DFT results

PBEsol predicts that La3Mn4Sn4 (Immm) (remark: not the ground state) has a density of states within about 0.4 eV of the Fermi level of 1.020 states/eV per atom, a spin polarisation near the Fermi level of -45.91 % and a largest spin moment on one atom of 3.488 μB. HSE06 gives Co_Cu× (next to 3 Al, 2 Co, 2 Cu and 2 Ti) in Ti2CoCu3Al2 (Pm) (32-atom simulation cell) a density of states within about 0.4 eV of the Fermi level of 0.446 states/eV per atom. r2SCAN predicts that Ge_Ga× in Rh5Ga2Ge (Pbam) (32-atom simulation cell) has a density of states within about 0.4 eV of the Fermi level of 0.511 states/eV per atom. HSE06 predicts that LaPt2Zn3 (P6/mmm) has a density of states within about 0.4 eV of the Fermi level of 0.366 states/eV per atom. HSE06 gives Y3Zn2Ga4 (C2/m) a density of states within about 0.4 eV of the Fermi level of 0.361 states/eV per atom. r2SCAN+rVV10 gives Ni2In3Bi (Fmm2) a density of states within about 0.4 eV of the Fermi level of 0.467 states/eV per atom. PBEsol predicts that Cd_Al (site 4 of 4) in Pt2AgCuAl4 (Pmm2) (on 1 of 16 sublattice sites) has a density of states within about 0.4 eV of the Fermi level of 0.254 states/eV per atom. PBEsol gives a neutral Cu-on-Pt antisite (next to 4 Cu and 8 Pt) in Pt3Cu (Cmmm) (32-atom cell) a density of states within about 0.4 eV of the Fermi level of 0.933 states/eV per atom. PBEsol gives Fe substituting for V (next to 8 V) in V8Rh (I4/mmm) (1 in 24) a density of states within about 0.4 eV of the Fermi level of 1.005 states/eV per atom. MS0 predicts that MgCdAgCu (F222) has a density of states within about 0.4 eV of the Fermi level of 0.268 states/eV per atom. PBEsol predicts that Pb_Bi in Sr2In2Bi2As (C2/m) (on 1 of 8 sublattice sites) has a density of states within about 0.4 eV of the Fermi level of 0.344 states/eV per atom. HSE06 gives V_Ir× (site 2 of 3) in Sc2Ir5B4 (Fmmm) (33-atom simulation cell) a density of states within about 0.4 eV of the Fermi level of 0.268 states/eV per atom. r2SCAN+D3(BJ) gives purple plague (AuAl2) (Fm-3m) a density of states within about 0.4 eV of the Fermi level of 0.289 states/eV per atom. Experimentally, ScFeGe (hexagonal Fe2P-type, P-62m) has an ordered moment of 0.53 μB (single crystal, for Fe, 4 K, single-crystal neutron diffraction). r2SCAN gives ScFeGe (P4/nmm) a density of states within about 0.4 eV of the Fermi level of 0.556 states/eV per atom, a spin polarisation near the Fermi level of -39.66 % and a largest spin moment on one atom of 2.918 μB. BLYP predicts that Zr3Cu5 (P4/mmm) has a density of states within about 0.4 eV of the Fermi level of 0.666 states/eV per atom. PBEsol predicts that Cu_Au× in AgCu4AuSn2 (Amm2) (32-atom simulation cell) has a density of states within about 0.4 eV of the Fermi level of 0.267 states/eV per atom.